{"formula": "ReCoGe2", "sg": "P21", "xc": "PET-OMat-S (machine-learned potential)", "ΔHf [eV per atom]": 0.0}
{"formula": "SnZrGeSi3N8", "sg": "No. 160", "xc": "PBE0@PBE", "computed direct band gap [eV]": 2.897}
{"formula": "GeSi3", "sg": "No. 160", "xc": "optB86b-vdW", "average volume per atom [Å³/atom]": 21}
{"formula": "MnNaAs", "sg": "No. 129", "measured": "volume 20.87 Å³/atom (diffraction)", "xc": "PBEsol", "average volume per atom [Å³/atom]": 19}